Calculated properties

compound & space group & system & method & remark & result & measured \\
\hline
Rh$_{6}$Zn$_{5}$B(001) surface & Immm & 6.1 Å thick film & vdW-DF2 & - & electron work function 5.04 eV & - \\
ordered Ge$_{0.2}$Si$_{0.8}$ & I4$_{1}$/a & neutral V$_\text{Ge}$, in the silicon-rich limit, using a cell of 40 atoms & hybrid DFT (HSE06) & doubtful: it includes the strain energy of another functional's geometry & ΔE$_{f}$ 4.71 eV & - \\
V$_{4}$CrIr$_{5}$(110) surface & P4/mmm & 7.6 Å thick film & DFT (r2SCAN) & - & surface energy γ 3.30 J m-2 & - \\
InGa4AlSb6 & Cm & (010) surface, 19.6 Å film & HISS+SOC & doubtful: it includes the strain energy of another functional's geometry & surface energy γ 0.50 J m-2 & - \\
ZrFe$_{6}$Ge$_{6}$ & P6/mmm & - & DFT-PBEsol & not the ground state & electronic density of states near the Fermi level (within about 0.4 eV) 0.989 states/eV per atom; spin polarisation of the electronic states near the Fermi level -38.96 %; maximum local spin moment 1.367 μ_B & ordered moment 1.96 μB (for Fe, 2 K, powder neutron diffraction) \\
TaWMo$_{3}$S$_{10}$ & Cm & 2D sheet, layer count 1 & HSE12s & - & calculated electronic band gap 0.00 eV & - \\
ZnSiO$_{3}$ ilmenite & - & As$_\text{Si}$, site fraction 1/8 & hybrid DFT (HSE06) & - & calculated largest spacing between adjacent energy levels near the Fermi level 2.978 eV; calculated energy gap between occupied and unoccupied states 1.141 eV; total magnetic moment per cell 1 μ_B; maximum local spin moment 0.257 μ_B & - \\
VNbO$_{4}$(010) surface & Pbcn & 17.2 Å thick film & hybrid DFT (HSE06) & - & net magnetic moment μ 0.33 Bohr magnetons per atom & - \\
ordered WS$_{1.5}$Te$_{0.5}$ & P2/m & 2D sheet, 3 monolayers & TASK & doubtful & E$_{vac}$ − E$_{VBM}$ 4.27 eV & - \\
CsBi$_{2}$F$_{7}$(100) surface & Cmmm & 7.3 Å thick film & DFT (r2SCAN) & - & E$_{vac}$ − E$_{VBM}$ 6.87 eV & - \\
SrCaScCuO6 & F-43m & - & SevenNet-0 (machine-learned potential) & - & formation energy from the elements -2.08 eV atom⁻¹ & - \\
Ni$_{4}$AuZn$_{3}$ & Pmma & neutral Ni$_\text{Zn}$ (site 3 of 3), pure-element reservoirs, 32-atom supercell & DFT (r2SCAN) & - & ΔE$_{f}$ 0.77 eV & - \\
MgZr$_{2}$In & I4/mmm & neutral H$_\text{i}$, 32-site supercell & DFT (LDA) & - & electronic density of states near the Fermi level (within about 0.4 eV) 0.838 states/eV per atom & - \\
Sc$_{2}$PBi & R-3m & - & r2SCAN-L & - & electronic density of states near the Fermi level (within about 0.4 eV) 0.355 states/eV per atom & - \\
NpB2 & P6/mmm & neutral Np vacancy, 24-atom cell & DFT-PBEsol & - & electronic density of states near the Fermi level (within about 0.4 eV) 1.067 states/eV per atom; spin polarisation of the electronic states near the Fermi level 0.49 %; total magnetic moment per cell 1.114 μ_B; maximum local spin moment 1.590 μ_B & - \\
MgCd$_{2}$SSe$_{2}$(11-20) surface & P3m1 & 3.9 Å thick film & HISS+SOC & - & EA 3.51 eV & - \\
TaNi$_{2}$Zn & P4/mmm & - & hybrid DFT (HSE06) & - & electronic density of states near the Fermi level (within about 0.4 eV) 0.415 states/eV per atom; Voigt–Reuss–Hill shear modulus 77.28 GPa; aggregate Young's modulus Y (VRH) 202.9 GPa; Voigt-Reuss-Hill Poisson ratio ν$_{VRH}$ 0.313; polycrystalline longitudinal sound velocity 4.927 km/s; speed of sound (shear waves, polycrystal) 2.572 km/s & - \\
V$_{4}$Fe$_{3}$Co & P4/mmm & neutral v$_\text{Co}$, pure-element reservoirs, 32-atom supercell & DFT (r2SCAN) & doubtful & ΔE$_{f}$ 2.24 eV & - \\
BaMg$_{2}$As$_{2}$(100) surface & I4/mmm & 17.2 Å thick film & hybrid DFT (HSE06) & - & E$_{vac}$ − E$_{VBM}$ 4.15 eV & - \\
YZnGa$_{3}$(100) surface & I4mm & 10.4 Å thick film & DFT (r2SCAN) & - & electronic density of states near the Fermi level (within about 0.2 eV) 0.250 states/eV per atom & - \\
Ti$_{7}$VSi$_{8}$ & Pmmm & Ge$_\text{Si}$ (next to 4 Si, 7 Ti and 1 V), site fraction 1/16 & hybrid DFT (HSE06) & - & electronic density of states near the Fermi level (within about 0.4 eV) 0.446 states/eV per atom & - \\
SrCaZrPbO6 & R3 & - & DFT (r2SCAN) & - & mean clamped-ion dielectric constant 4.544; static refractive index n(0) averaged over directions 2.132; n$_{e}$ − n$_{o}$ -0.042 & - \\
La$_{3}$GaO & C2/m & neutral V$_\text{La}$ (15-fold site), 30-site supercell & r2SCAN+D3(BJ)-ATM & - & electronic density of states near the Fermi level (within about 0.4 eV) 0.838 states/eV per atom & - \\
Sc$_{3}$RuPt$_{2}$(10-10) surface & P-3m1 & 15.8 Å thick film & hybrid DFT (HSE06) & - & electronic density of states near the Fermi level (within about 0.2 eV) 0.428 states/eV per atom & - \\